Crystal; Space group; System; Theory; Calculated smallest direct gap [eV]; experiment
CdS; P6₃mc; -; HISS; 2.573; CdS (sphalerite, F-43m): band gap = 2.42 eV (298 K)
Al₃Ga₅N₈; P3m1; -; evGW0@PBEsol; 3.975; -
Sb₂Se₂Te; R3̄m; -; HSE03; 0.648; -
CdP₂; Pna2₁; -; DD-RSH-CAM; 2.462; CdP2 (P43212): band gap = 2.02 eV (single crystal, 293 K)
AuYBaTe₃; P2₁/m; in the BaScAuTe₃ lattice; DFT (r2SCAN); 0.645; -
ZnMg₃Se₂Te₂; R3m; -; LDA+U; 1.358; -
ZnS; P3m1; -2% (112̄0) biaxial strain; HSEsol; 3.278; unstrained ZnS (sphalerite, F-43m): band gap = 3.6 eV
SnZnPb₂S₄; Pmm2; -; HISS; 0.286; -